DFT results

Q: What does r2SCAN with independent particles and G0W0's gap, at long wavelengths give for TaBO4 [I41/amd] (gap: G0W0, wavelength: 589, thickness: 500)?
A: The static refractive index in the independent-particle approximation is 2.06 and the Δn(ω→0) in the IPA is 0.064.

Task: estimate the r2SCAN, against HSE06's band edges result for interstitial Ag in FeGeSi30 [P1].
Answer: donor level below the CBM 0.40 eV and depth of the defect's deepest level from the nearer band edge 0.40 eV

Q: What does r²SCAN give for Tl2ZnSiTe4 [#121]?
A: The cell volume per atom is 31.4 Å³/atom.

Q: What does GGA-PBEsol give for LaRh3B2 [#191]?
A: The cell volume per atom is 13.3 Å³/atom.
Experimentally, it has a volume of 13.63 Å³/atom (diffraction).